Calculations on CsCl-type TiRu ((111) plane strained biaxially by +3.6%, remaining dimensions unchanged) with MACE-MPA-0 (machine-learned potential) yield a lowest optical phonon at the zone centre (negative if imaginary) of 163.7 cm⁻¹. With GGA-PBEsol, we obtain for hexagonal Nb6AlSiC4 (P-6m2) a lattice constant a of 3.106 Å, a lattice constant c of 18.62 Å, a density of 7.050 g/cm³, a mean distance to the nearest neighbour of 2.281 Å, a shortest distance from C to its first shell of neighbours of 2.164 Å and a longest distance from C to its first shell of neighbours of 2.227 Å. With GGA-PBE, we obtain for lithiophilite (LiMnPO4) ((001) biaxial strain, ε = -1.2%) a volume of 10.9 Å³/atom. In experiments on unstrained LiMnPO4 (Pnma), the volume is 10.81 Å³/atom (diffraction). Calculations on cubic CaCdCo4O8 (F-43m) (5 GPa) with GGA-PBE (remark: doubtful) yield a hole mass (harmonic mean over directions) of 5.050 m_e. Calculations on hexagonal CoO (P6_3/mmc) with PET-OMat-S (machine-learned potential) (remark: doubtful: it relaxed to a cell whose proportions differ from the given one's by over 8%) yield a volume of 9.9 Å³/atom. As measured, CoO (Fm-3m) has a volume of 9.71 Å³/atom (diffraction). Calculations on hexagonal MgLaTl (P-62m) (+0.8% uniaxial deformation along [11-20]) with GGA-PBE yield a theoretical band gap of 0.00 eV. With r²SCAN, we obtain for zeta-Fe2N-type W2C a formation energy of -0.03 eV/atom. Measurements on W2C (hexagonal) find a formation enthalpy of -26.4 kJ/mol (298 K). Calculations on hexagonal ordered GaTe0.5Se0.5 (P-6m2) (-0.8% uniaxial deformation along [11-20]) with SevenNet-0+D3(BJ) (machine-learned potential) yield a volume of 27.1 Å³/atom. Calculations on cubic Ni2InSn (Fm-3m) with PET-OMat-S (machine-learned potential) yield a lowest optical phonon at the zone centre (negative if imaginary) of 90.98 cm⁻¹. Calculations on alpha-quartz SiO2 ((0001) biaxial strain, ε = +1%) with PBE+D3(BJ) yield a theoretical band gap of 5.81 eV. Measurements on unstrained SiO2 (quartz, P3121) find a band gap of 9.0 eV (approximate). Calculations on Cd2SnS2Se (Imm2) with LDA yield a volume of 21.4 Å³/atom. With GGA-PBEsol, we obtain for AlCu (P-6m2) (-1% uniaxial strain along [1-100]) (remark: without LO-TO splitting) a highest zone-center phonon of 336 cm-1. Calculations on rhombohedral ordered In1.5Ga0.5O3 (R-3) (R-3-type order, 12% pairs of dissimilar atoms) with GGA-PBE yield an energy relative to the R3 order of 6.968 meV/atom. Calculations on LiNbO3-type MnSnO3 with GGA-PBEsol (remark: doubtful) yield a density of states within about 0.2 eV of the Fermi level of 0.089 states/eV per atom. With GFN1-xTB (tight binding), we obtain for In3Ga2PAs4 (R3m) a bulk modulus of 60 GPa. With GGA-PBEsol, we obtain for tetragonal In2GaAs3 (I-4m2) ((001) biaxial strain, ε = +3%) a lattice constant a of 4.330 Å, a lattice constant c of 17.30 Å, a density of 5.368 g/cm³, a mean distance to the nearest neighbour of 2.581 Å, a shortest distance from As to its first shell of neighbours of 2.524 Å and a longest distance from As to its first shell of neighbours of 2.644 Å. With PET-MAD-S 1.6 (machine-learned potential), we obtain for rutile SnO2 (P42/mnm) (-1.2% biaxial strain in the (110) plane) a volume of 11.9 Å³/atom. When unstrained SnO2 (P42/mnm) is measured, the volume is 11.97 Å³/atom (diffraction). With GGA-PBEsol, we obtain for orthorhombic ordered InTe0.5S0.5 (Ima2) (ε = +2% along [100], all other strain components zero) an energy relative to the unstrained cell of 2.107 meV/atom and a uniaxial stress, positive in tension of 1.277 GPa. Calculations on AlPO4 (P63mc) (-2.4% biaxial strain in the (0001) plane) with PBE+D4 yield an electron effective mass of 0.66 m_e. With GGA-PBEsol, we obtain for monoclinic TaNbO5 (P2_1/m) ((001) plane strained biaxially by -4.5%, remaining dimensions unchanged) a mean distance to the nearest neighbour of 1.870 Å, a shortest distance from O to its first shell of neighbours of 1.838 Å and a longest distance from O to its first shell of neighbours of 2.208 Å. Calculations on TaAl5C4Si2 (P-3m1) with LDA yield a density of 4.903 g/cm³, a mean distance to the nearest neighbour of 2.160 Å, a lattice constant a of 3.034 Å, a lattice constant c of 17.84 Å and a mean distance from the Al site to its first shell of neighbours of 2.057 Å. With SevenNet-0+D3(BJ) (machine-learned potential), we obtain for orthorhombic InOH (Fddd) a formation energy of -0.78 eV/atom. Calculations on monoclinic CdInS2Cl (P2/m) with LDA yield a hole mass (harmonic mean over directions) of 0.914 m_e. Calculations on hexagonal CaAl2 (P6/mmm) (P-3m1 symmetry prior to optimization) with r²SCAN yield a density of states within about 0.2 eV of the Fermi level of 0.391 states/eV per atom and an energy relative to the P6/mmm structure of 1.24 meV/atom.